Computed values

formula  space group  case  method  result  observed
Sc5InGaN7  R3m  -  PBEsol  CBM effective mass 0.42 m0  -
TiP-type zirconium monoarsenide  P63/mmc  at 2.5 GPa  HSE06  theoretical energy band gap 0.00 eV  ZrAs (P63/mmc) at ambient pressure: band gap 0 eV (metallic, no gap)